{"formula": "hexagonal MgAu2Ga", "sg": "P6_3/mmc", "xc": "hybrid DFT (HSE06)", "theoretical VBM–CBM gap [eV]": 0.00}
{"formula": "Hf2Te", "sg": "Cmcm", "xc": "hybrid DFT (HSE06)", "theoretical VBM–CBM gap [eV]": 0.00}
{"formula": "monoclinic FeSbTe", "sg": "P2_1/c", "case": "under uniaxial strain of +2.25% in the [100] direction", "xc": "hybrid DFT (HSE06)", "theoretical VBM–CBM gap [eV]": 0.72}
{"formula": "Cu3SbSe4", "sg": "Amm2", "expt.": "Cu3SbSe4 (I-42m): band gap = 0.31 eV (300 K, reported gaps scatter widely, probably defects, absorption)", "xc": "BLYP", "theoretical VBM–CBM gap [eV]": 0.00}
{"formula": "triclinic InAl4AsPSb3", "sg": "P1", "case": "P1 ordering, 80% unlike pairs", "xc": "DFT (LDA)", "theoretical VBM–CBM gap [eV]": 0.78}
{"formula": "rhombohedral MgPb4S5", "sg": "R-3m", "case": "uniaxial [11-20] strain of -1.5%, laterally clamped", "xc": "hybrid DFT (HSE06)", "theoretical VBM–CBM gap [eV]": 0.62}
{"formula": "rhombohedral Sn7Si2C", "sg": "R3m", "xc": "hybrid DFT (HSE06)", "theoretical VBM–CBM gap [eV]": 0.00}
{"formula": "triclinic Mg4CdHgS6", "sg": "P1", "xc": "hybrid DFT (HSE06)", "theoretical VBM–CBM gap [eV]": 3.16}
{"formula": "tetragonal magnesium metastannate", "sg": "P4/mbm", "expt.": "MgSnO3 (phase not stated): optical gap = 3.38 eV (film, direct allowed, spray-deposited from 1:1 Mg:Sn solution, annealed at 500 C, Tauc plot)", "xc": "hybrid DFT (HSE06)", "theoretical VBM–CBM gap [eV]": 3.21}
{"formula": "trirutile MgBi2O6", "case": "under uniaxial strain of +1.5% in the [110] direction", "expt.": "unstrained MgBi2O6 (P42/mnm): optical gap = 1.61 eV (diffuse reflectance)", "xc": "DFT (PBEsol)", "theoretical VBM–CBM gap [eV]": 0.00}
{"formula": "cubic AuRh7", "sg": "Fm-3m", "xc": "HSE12", "theoretical VBM–CBM gap [eV]": 0.00}
{"formula": "rhombohedral Hg4CdSe2Te3", "sg": "R3m", "xc": "DFT (LDA)", "theoretical VBM–CBM gap [eV]": 0.00}
{"formula": "rhombohedral CuAgIrBr6", "sg": "R3", "case": "(0001)-plane biaxial strain: +2.4%, cell clamped out of plane", "xc": "HSE06+D3(BJ)", "theoretical VBM–CBM gap [eV]": 0.00}
{"formula": "TiPd2O6", "sg": "P-31m", "case": "on the lattice of ZrPd2O6", "xc": "vdW-DF", "theoretical VBM–CBM gap [eV]": 0.51}
{"formula": "orthorhombic Y6Ir3CoNi2Zn3", "sg": "Imm2", "xc": "TASK", "theoretical VBM–CBM gap [eV]": 0.00}
{"formula": "orthorhombic silver indium telluride", "sg": "Pna2_1", "expt.": "AgInTe2 (I-42d): band gap = 0.96 eV", "xc": "hybrid DFT (HSE06)", "theoretical VBM–CBM gap [eV]": 1.04}